trigonal TlRhIO6 (No. 149) by r2SCAN -> average volume per atom 13.9 A^3/atom
rhombohedral AgVBr6 (No. 148) by r2SCAN+rVV10 -> average volume per atom 26.0 A^3/atom
monoclinic Pb8Zr5Ti3O24 (No. 6) by r2SCAN -> average volume per atom 14.0 A^3/atom
maricite NaMnPO4 (Pnma) by r2SCAN+U -> average volume per atom 11.4 A^3/atom [experiment: volume = 11.46 Å³/atom (diffraction)]
monoclinic CsNaCeSe3 (No. 11) by r2SCAN+rVV10 -> average volume per atom 33.3 A^3/atom
hexagonal TiTaAlC (No. 186) by r2SCAN -> average volume per atom 14.0 A^3/atom
tetragonal WRh5Zn4 (No. 123) by r2SCAN -> average volume per atom 13.5 A^3/atom
monoclinic Ca2RuNbO6 (No. 11) by r2SCAN -> average volume per atom 11.8 A^3/atom
hexagonal Y3Mg3Ag2Ga (No. 189) by r2SCAN -> average volume per atom 23.3 A^3/atom
tetragonal La2TiIr4Ge3 (No. 115) by r2SCAN -> average volume per atom 18.8 A^3/atom
monoclinic KCuPuBr5 (No. 15) by r2SCAN+U -> average volume per atom 34.5 A^3/atom
BiMnIrO6 (P42nm) by r2SCAN+U -> average volume per atom 11.8 A^3/atom
C14H10Cl2O2 (P-1) by r2SCAN+rVV10 -> average volume per atom 10.2 A^3/atom
Hf2GeAs3 (P-4m2) by r2SCAN -> average volume per atom 18.6 A^3/atom
monoclinic Fr2OsO2F4 (No. 12) by r2SCAN -> average volume per atom 20.0 A^3/atom
Zr6SnTe (Pm-3) by r2SCAN -> average volume per atom 22.1 A^3/atom